sodium vanadium chromium oxide Na4VCr3O8 (space group No. 12); PBE+U; formation energy -2.28 eV/atom
intermetallic GaAl (space group No. 164), +3.6% biaxial strain in the (0001) plane; PBE; density of states within about 0.2 eV of the Fermi level 0.382 states/eV per atom; mean in-plane stress, positive in tension 1.685 GPa
intermetallic CoNi2Cu (space group No. 10), -2.4% biaxial strain in the (010) plane; PBEsol; volume 10.3 Å³/atom
intermetallic MnCu3 (space group No. 65); TPSS (remark: not the ground state); density of states within about 0.2 eV of the Fermi level 0.457 states/eV per atom; mean Fermi velocity 4.488 10⁵ m/s; spin polarisation near the Fermi level -35.65 %; largest spin moment on one atom 3.372 μB
intermetallic Re3Ga (space group No. 63), at 6 GPa; PBE; density of states within about 0.2 eV of the Fermi level 0.565 states/eV per atom
intermetallic PbSn (space group No. 166), +1.5% biaxial strain in the (10-10) plane; PBE (remark: doubtful); energy relative to the unstrained cell -0.876 meV/atom
hafnium zirconium nitride HfZrN2 (space group No. 187); PBEsol (remark: doubtful); mean Fermi velocity 4.767 10⁵ m/s
Na2Pb2Cl3I3 (space group P-4m2), at 0.5 GPa; PBE; hole mass (harmonic mean over directions) 0.614 m_e
Ga3AlB4N4P4 (space group No. 187); mBJ; calculated smallest direct gap 0.896 eV
intermetallic TmV4Al8 (space group No. 139); PBE; volume 16.5 Å³/atom
tantalum niobium titanium carbide Ta2Nb3TiC6 (space group No. 6), -1.2% uniaxial strain along [010]; PET-OMat-S (machine-learned potential); energy relative to the unstrained cell 1.881 meV/atom; uniaxial stress, positive in tension -4.672 GPa
Ga6PAs2Sb3 (space group No. 6), +1% uniaxial strain along [010]; PET-OMat-S (machine-learned potential); volume 26.5 Å³/atom
AlAsO4 (space group No. 82); vdW-DF-C09; volume 14.8 Å³/atom [measured: AlAsO4 (P3121): volume 13.68 Å³/atom (diffraction)]
SiSe2 (space group I-42d), on the lattice of GeSe2; RPBE; hole mass (harmonic mean over directions) 1.283 m_e
monoclinic HfO2 (space group P21/c), -1.5% uniaxial strain along [010]; PBE; volume 11.6 Å³/atom [measured: unstrained HfO2 (P21/c): volume 11.53 Å³/atom (diffraction)]
molybdenum cobalt nickel silicide MoCoNiSi6 (space group No. 44); PET-OMat-S (machine-learned potential); bulk modulus 150 GPa
Pd2GeSi (space group No. 99); MS2; formation energy -0.44 eV/atom
tantalum vanadium phosphide Ta2VP3 (space group No. 174); PBEsol; formation energy -0.35 eV/atom
Cd4S3Se (space group C2/m), -1% biaxial strain in the (001) plane; PET-OMAD-S (machine-learned potential); energy relative to the unstrained cell 1.732 meV/atom; mean in-plane stress, positive in tension -1.377 GPa
Mg2SiO4 (space group No. 55); SevenNet-0+D3(BJ) (machine-learned potential); energy relative to the Pnma structure 129.4 meV/atom
CuLaOS (space group No. 129); GW (G0W0 from PBE); calculated smallest direct gap 2.500 eV [measured: band gap 3.14 eV (tetragonal, direct)]
Sn2S3Se (space group P3m1), at 2 GPa; PBE+D3(BJ); volume 22.0 Å³/atom
Al3Ga2As3Sb2 (space group No. 160), +3% biaxial strain in the (11-20) plane, other dimensions held; PBEsol; energy relative to the unstrained cell 19.04 meV/atom; mean in-plane stress, positive in tension 3.867 GPa
barium aluminum vanadium sulfide Ba2AlVS6 (space group No. 123); PBE; density of states within about 0.2 eV of the Fermi level 0.524 states/eV per atom; spin polarisation near the Fermi level 36.01 %